Computed values

Within DFT-PBE, trigonal Ga2Al2N3P (space group No. 156) is found to have an atomic volume of 13.2 Å³/atom. Within DFT-PBE, orthorhombic TiSi (space group No. 65) (biaxial ε_∥ = -1.5%, (001) plane) is found to have an atomic volume of 14.3 Å³/atom. alpha-CdSO4 (space group Pmn21) was studied in DFT-PBE, where its atomic volume equals 13.0 Å³/atom. Experimentally, it has a volume of 12.12 Å³/atom (diffraction). Within PET-OMAD-S (machine-learned potential), orthorhombic InAlPAs (space group No. 25) is found to have an atomic volume of 24.0 Å³/atom. tetragonal Rb2PdAgF6 (space group No. 139) was studied in PET-MAD-S 1.6 (machine-learned potential), where its atomic volume equals 16.2 Å³/atom. monoclinic ordered Ga0.5Al0.5 (space group No. 8) was studied in DFT-PBEsol, where its atomic volume equals 16.9 Å³/atom. Within PET-MAD-S 1.6+D3(BJ) (machine-learned potential), marcasite-type RuSb2 (biaxial ε_∥ = -2.4%, (001) plane) is found to have an atomic volume of 20.4 Å³/atom. Experimentally, unstrained RuSb2 (Pnnm) has a volume of 21.05 Å³/atom (diffraction). Within PET-OMat-S+D3(BJ) (machine-learned potential), GaAlO3 (space group Cm) (-0.75% biaxial strain in the (100) plane) is found to have an atomic volume of 10.0 Å³/atom. Within DFT-PBE, rhombohedral ordered Ge0.25Sn0.75C (space group No. 160) (pressure: 15 GPa) is found to have an atomic volume of 14.0 Å³/atom. Within DFT-PBEsol, CuAu-ordered Al0.5In0.5As is found to have an atomic volume of 25.4 Å³/atom. Within GFN1-xTB (tight binding), diamond cubic Si (space group Fd-3m) is found to have an atomic volume of 22.0 Å³/atom. Measurements on it find a volume of 20.02 Å³/atom (diffraction). famatinite Cu3SbS4 was studied in DFT (r2SCAN), where its atomic volume equals 19.4 Å³/atom. In the lab, it shows a volume of 19.55 Å³/atom (diffraction). Within optB88-vdW, monoclinic SnGe3S2Se2 (space group No. 6) (biaxial ε_∥ = +0.8%, (001) plane) is found to have an atomic volume of 25.1 Å³/atom. InGa3Se3S (space group P3m1) (+1% biaxial strain in the (0001) plane) was studied in rev-vdW-DF2, where its atomic volume equals 25.6 Å³/atom. Within PBE+D3(BJ), tetragonal As2Te (space group No. 129) is found to have an atomic volume of 24.4 Å³/atom. CoAg (space group P4/mmm) was studied in EAM (force field), where its atomic volume equals 14.3 Å³/atom. Within WC, L10 NiCo (space group P4/mmm) is found to have an atomic volume of 10.4 Å³/atom. Within MACE-MPA-0 (machine-learned potential), AgTlSe2 (space group P3m1) is found to have an atomic volume of 30.3 Å³/atom. In the lab, AgTlSe2 (P-31m) shows a volume of 28.01 Å³/atom (diffraction). orthorhombic ordered PbS0.5Se0.5 (space group No. 25) was studied in DFT (LDA), where its atomic volume equals 25.8 Å³/atom. tetragonal Ba2PVO6 (space group No. 123) was studied in DFT-PBE, where its atomic volume equals 12.3 Å³/atom. monoclinic Cs2SnPbCl3Br3 (space group No. 6) was studied in DFT-PBE, where its atomic volume equals 38.5 Å³/atom. Within DFT (LDA), orthorhombic TiTaAl6 (space group No. 65) is found to have an atomic volume of 15.2 Å³/atom. tetragonal PbSiC2 (space group No. 115) was studied in DFT (r2SCAN), where its atomic volume equals 13.8 Å³/atom. Within PET-OMAD-S (machine-learned potential), lautite (CuAsS) (space group Pnma) (-1% biaxial strain in the (001) plane) is found to have an atomic volume of 18.8 Å³/atom. Measurements on unstrained CuAsS (Pnma) find a volume of 19.37 Å³/atom (diffraction). Within DFT-PBE, wurtzite MgTe (biaxial ε_∥ = +1.6%, (11-20) plane) is found to have an atomic volume of 35.0 Å³/atom. When unstrained MgTe (P63mc) is measured, the volume is 32.42 Å³/atom (diffraction). Within DFT-PBEsol, tetragonal NbP (space group No. 109) (biaxial ε_∥ = -2%, (001) plane) is found to have an atomic volume of 15.2 Å³/atom. hexagonal K6ZnSe4 (space group No. 186) (biaxial ε_∥ = +0.75%, (0001) plane) was studied in DFT-PBE, where its atomic volume equals 33.6 Å³/atom. Within CHGNet 0.3.0 (machine-learned potential), rhombohedral BiRuFe2O6 (space group No. 146) is found to have an atomic volume of 12.2 Å³/atom. cubic Li2RhAl (space group No. 216) was studied in DFT-PBEsol, where its atomic volume equals 13.3 Å³/atom. In experiments on it, the volume is 13.57 Å³/atom (diffraction). Within DFT-PBE, ReO3-type WO3 (biaxial ε_∥ = +1%, (110) plane) is found to have an atomic volume of 14.0 Å³/atom. In experiments on unstrained WO3 (P21/c), the volume is 13.22 Å³/atom (diffraction). Within PET-OMat-S (machine-learned potential), rhombohedral YAlO3 (space group No. 167) is found to have an atomic volume of 10.4 Å³/atom. Experimentally, YAlO3 (P63/mmc) has a volume of 12.34 Å³/atom (diffraction). Within MACE-MPA-0 (machine-learned potential), tetragonal MgCuO2 (space group No. 141) is found to have an atomic volume of 10.0 Å³/atom.